compound & symmetry & case & functional & remark & result & expt. \\
\hline
WIrO4 & Cmmm & (100) facet, 9.9 Å slab & PBE & - & work function 5.48 eV & - \\
B11 TiCu & - & (110) facet, 6.6 Å slab & PBE & - & mean distance to the nearest neighbour 2.558 Å; distance between the film's outermost nuclei 4.374 Å; shortest distance between two atoms 2.539 Å & - \\
Ga2GeSe & R3m & Cd dopant on a Ga site (Cd(Ga)) (next to 3 Ge and 1 Se), 1/32 substitution & PBE+D3(BJ) & - & density of states within about 0.4 eV of the Fermi level 0.174 states/eV per atom & - \\
Na4Zn2SnGeO8 & P-1 & - & PBE & - & density 4.942 g/cm³; mean distance to the nearest neighbour 2.117 Å; lattice constant a 5.706 Å; lattice constant b 6.217 Å; lattice constant c 6.246 Å; mean distance from Ge to its 6 nearest neighbours 1.990 Å & - \\
CoNi & Pmmn & (001) surface, 4.3 Å film & PBEsol & - & magnetic moment 1.33 μB/atom & - \\
Cd2SnO4 & Pbam & (010) surface, 5.0 Å film & SevenNet-l3i5 (machine-learned potential) & - & surface energy 0.76 J/m2 & - \\
Y2ScAlN4 & R3m & - & PBEsol & - & lowest optical phonon at the zone centre (negative if imaginary) 117.0 cm⁻¹ & - \\
InTe & R3m & - & HSE06@PBE & - & theoretical band gap 0.67 eV & InTe (I4/mcm): band gap = 0.22 eV (polycrystal, optical absorption) \\
ZrTi2N3 & P-3m1 & neutral vacant Zr site (Va(Zr)), calculated in a cell of 24 atoms & rSCAN & - & density of states within about 0.4 eV of the Fermi level 0.361 states/eV per atom & - \\
Li3Bi & P63/mmc & neutral vacant Bi site (Va(Bi)), calculated in a cell of 24 atoms & PBE+D4 & doubtful: the moment doesn't fit the electron count, so bands are partly filled on this k-mesh & net spin moment of the cell 0.778 μB; largest spin moment on one atom 0.119 μB & - \\
CdZn2S3 & I-4m2 & - & PBE & - & lattice constant a 3.942 Å; lattice constant c 16.97 Å; density 4.275 g/cm³; mean distance to the nearest neighbour 2.398 Å; shortest distance between two atoms 2.368 Å & - \\
Ta2W2GeSi7 & Cm & neutral vacant Si site (Va(Si)) (site 3 of 7), vs. pure elements, 36 atoms/cell & PBEsol & - & formation energy 2.95 eV & - \\
fluorite EuF2 & - & (111) facet, 13.3 Å slab & PBEsol & - & largest spin moment on one atom 6.663 μB & - \\
ordered Ga0.25Al0.75As & Pm & - & r2SCAN & - & shear modulus (Hill average) 44.61 GPa; Young's modulus (Hill average) 111.8 GPa; Poisson's ratio (Hill average) 0.253; Vickers hardness (empirical estimate) 6.737 GPa; longitudinal speed of sound in a polycrystal 5.744 km/s; transverse speed of sound in a polycrystal 3.302 km/s & - \\
HfSSe & P2/m & sheet, 2 layers & LDA & - & ionization potential 5.90 eV & - \\
InBP2 & R3m & (11-20) facet, 7.3 Å slab & PBEsol+D3(BJ) & - & theoretical band gap 0.60 eV & - \\
ordered Sc0.6Al0.4N & I4/mmm & (110) facet, 4.3 Å slab & PBEsol & - & surface energy 1.22 J/m2 & - \\
ordered Cd0.5Zn0.5O & P3m1 & - & PBEsol0 & - & theoretical smallest direct gap 2.081 eV & - \\
AlNbO4 & Pbcn & (010) facet, 16.9 Å slab & r2SCAN & - & ionization potential 7.08 eV & - \\
HfNi4As2 & P42/mnm & neutral Hf on the Ni site (Hf(Ni)), calculated in a cell of 28 atoms & r2SCAN & - & mean outward shift of the defect site's first shell of neighbours 0.089 Å; largest shift of a host atom 0.229 Å & - \\
L21 VCo2Sn & - & Sb dopant on a Sn site (Sb(Sn)), 1/8 substitution & PBEsol & - & lattice constant a 5.938 Å; mean distance from the doped site to its 8 nearest neighbours 2.547 Å; change in volume per atom 0.072 % & - \\
HfZr2N3 & P-3m1 & (10-10) facet, 8.3 Å slab & optB88-vdW & doubtful: it includes the strain energy of another functional's geometry & surface energy 2.85 J/m2 & - \\
Bi2Te3 & R-3m & 2D sheet, 3-layer stack & HSE06@PBE & - & electron affinity 4.30 eV & Bi2Te3 (R-3m): electron affinity = 5.2 eV \\
ordered Ge0.5Si0.5O2 & P21/c & (001) facet, 4.7 Å slab & HSE06@PBE & - & theoretical band gap 6.26 eV & - \\
AlB2-type YB2 & - & - & PBEsol & - & volume 11.8 Å³/atom & volume = 12.12 Å³/atom (diffraction) \\
MoGeSi & I4mm & - & PBEsol & - & formation energy -0.40 eV/atom & - \\
InAl2N3 & P3m1 & (11-20) facet, 4.9 Å slab & PBE & - & theoretical band gap 0.77 eV & - \\
ordered Hg0.5Zn0.5O & P3m1 & (11-20) facet, 6.7 Å slab & PBEsol & - & ionization potential 6.23 eV & - \\
monoclinic HfO2 & P21/c & (001) surface, 5.2 Å film & HSE06@PBE & - & electron affinity 2.22 eV & HfO2 (phase not stated): electron affinity = 2.7 eV \\
ordered Ga0.75Al0.25N & P3m1 & (11-20) facet, 4.7 Å slab & AM05 & doubtful: it includes the strain energy of another functional's geometry & surface energy 2.08 J/m2 & - \\
SnHf2SiO8 & P-1 & - & SevenNet-l3i5 (machine-learned potential) & - & volume 11.4 Å³/atom & - \\
Cs2PdPt2Se4 & Fmmm & - & PBEsol & - & theoretical band gap 0.72 eV & - \\